Calculated properties

1. tetragonal Mo2FeB2 (molybdenum iron boride) [#127], uniaxially strained by +1% along [100]: SevenNet-0 (machine-learned potential) atomic volume 10.6 Å³ per atom [observed: unstrained Mo2FeB2 (P4/mbm): volume 10.60 Å³/atom (diffraction)]
2. InP (indium phosphide), uniaxially strained by -1.5% along [110]: GGA-PBEsol atomic volume 25.2 Å³ per atom [observed: unstrained InP (F-43m): volume 25.27 Å³/atom (diffraction)]
3. rock-salt RbH [Fm-3m], -1% biaxial strain in the (001) plane: GGA-PBEsol atomic volume 25.3 Å³ per atom [observed: unstrained RbH (Fm-3m): volume 27.35 Å³/atom (298 K, diffraction)]
4. rhombohedral WTa [#166]: MS2 atomic volume 17.0 Å³ per atom
5. rhombohedral SnAl2BaO6 [#155], at a pressure of 2.5 GPa: GGA-PBEsol atomic volume 10.9 Å³ per atom
6. gamma-Si3N4 [Fd-3m], at 4 GPa: PET-MAD-S 1.6 (machine-learned potential) atomic volume 8.1 Å³ per atom [observed: Si3N4 (P63/m) at ambient pressure: volume 10.40 Å³/atom (295 K, diffraction)]
7. trigonal AlTaZrC [#164]: GGA-PBE atomic volume 15.8 Å³ per atom
8. monoclinic PtTi6ZrSi8 [#6], uniaxially strained by +0.75% along [001]: PET-OMat-S (machine-learned potential) atomic volume 15.4 Å³ per atom
9. rhombohedral SnZnLi3 [#160], uniaxially strained by +2.4% along [0001]: PET-MAD-S 1.6 (machine-learned potential) atomic volume 17.1 Å³ per atom
10. hexagonal AlTi4GeC2 [#187]: LDA atomic volume 13.0 Å³ per atom
11. HfCrN2 [P-6]: GGA-PBE atomic volume 11.0 Å³ per atom
12. tetragonal Ta2LaCs2O8 [#123], uniaxially strained by +0.8% along [100]: GGA-PBE atomic volume 18.3 Å³ per atom
13. rhombohedral AlFeBi2Se6 [#146]: GGA-PBEsol atomic volume 24.3 Å³ per atom
14. tetragonal GaSc2YN4 [#139], biaxial ε∥ = -1%, (100) plane: SevenNet-l3i5 (machine-learned potential) atomic volume 11.9 Å³ per atom
15. rhombohedral ordered AlP0.5As0.5 [#160], biaxial ε∥ = -1%, (0001) plane: GFN1-xTB (tight binding) atomic volume 21.2 Å³ per atom
16. monoclinic Bi3SbSe3Te3 [#8], biaxial ε∥ = +3%, (001) plane: r²SCAN atomic volume 34.1 Å³ per atom
17. monoclinic PtSnTe4 [#10]: PBE+D3(BJ) atomic volume 26.8 Å³ per atom
18. cubic RbAu (rubidium auride) [#221], biaxial ε∥ = -4.5%, (001) plane: GGA-PBEsol atomic volume 31.2 Å³ per atom [observed: unstrained RbAu (Pm-3m): volume 34.64 Å³/atom (diffraction)]
19. monoclinic NbTaO5 [#6]: PET-MAD-S 1.6+D3(BJ) (machine-learned potential) atomic volume 13.7 Å³ per atom
20. tetragonal Ni6Ca2P5 [#139], uniaxially strained by -3% along [001]: MACE-MPA-0 (machine-learned potential) atomic volume 13.6 Å³ per atom
21. WS2 [P63/mmc]: PBE+D3(BJ) atomic volume 17.4 Å³ per atom [observed: volume 17.68 Å³/atom (diffraction)]
22. Al2Ga3N3P2 [R3m]: rev-vdW-DF2 atomic volume 14.8 Å³ per atom
23. Cs2Ge2Cl3Br3 [Cm], +2.4% biaxial strain in the (001) plane: SevenNet-0 (machine-learned potential) atomic volume 38.8 Å³ per atom
24. tetragonal InPS4 [#82], biaxial ε∥ = +1%, (001) plane: LDA atomic volume 22.6 Å³ per atom [observed: unstrained InPS4 (I-4): volume 23.87 Å³/atom (diffraction)]
25. trigonal ordered In0.5Al0.25Ga0.25S0.25Se0.75 [#156], uniaxially strained by -0.8% along [1-100]: PBE+D3(BJ) atomic volume 25.9 Å³ per atom
26. orthorhombic In2GaAsSb2 [#44]: r²SCAN atomic volume 30.7 Å³ per atom
27. TiSiC2 [P3m1], +1% biaxial strain in the (0001) plane: r²SCAN atomic volume 11.9 Å³ per atom
28. orthorhombic CuCo9 [#38]: PET-OMat-S (machine-learned potential) atomic volume 10.9 Å³ per atom
29. In2BAlN4 [Cm]: PET-OMat-S (machine-learned potential) atomic volume 11.8 Å³ per atom
30. hexagonal ordered W0.5Mo0.5Co3 [#187], biaxial ε∥ = -1%, (0001) plane: GGA-PBEsol atomic volume 11.0 Å³ per atom
31. c-titanium disulfide: GGA-PBE atomic volume 19.7 Å³ per atom [observed: TiS2 (C2/m): volume 39.12 Å³/atom (diffraction)]
32. HgZnSSe [R3m], at 4 GPa: optB88-vdW atomic volume 23.0 Å³ per atom